LDA run on ZnGaCu in No. 47 finished: mean atomic volume = 15.2 Å^3/atom
MACE-MPA-0 (machine-learned potential) run on InAlGa2As3Sb in No. 25, (010)-plane biaxial strain: -3% finished: strain energy Es = 15.31 meV atom⁻¹, direction-averaged in-plane stress σip (positive for tension) = -3.099 GPa
r2SCAN run on ZrGeSi2O8 in No. 12, pressurized to 6 GPa finished: directionally averaged hole effective mass (harmonic mean) = 1.483 m_e
PET-OMat-S (machine-learned potential) run on GeS (germanium monosulfide) in No. 160 finished: compression modulus = 38 GPa [experiment: GeS (alpha-SnS type, Pnma): bulk modulus = 40.7 GPa]
PBE run on MoLa2N2O2 in No. 187 finished: mean atomic volume = 15.4 Å^3/atom
PBEsol run on HfSiO4 (hafnium silicate) in No. 65, pressurized to 1.5 GPa (remark: without LO-TO splitting) finished: highest optical phonon frequency at Γ = 860 cm-1 [experiment: HfSiO4 (I41/amd) at ambient pressure: highest zone-centre phonon = 1022 cm⁻¹ (powder, Raman spectroscopy)]
PBEsol run on CaZn5 in P6/mmm finished: E_form = -0.23 eV/atom [experiment: formation enthalpy = -33 kcal/mol (hexagonal, 298 K)]
HSE06 run on Mn2Se3 in No. 148 finished: calculated energy gap = 0.00 eV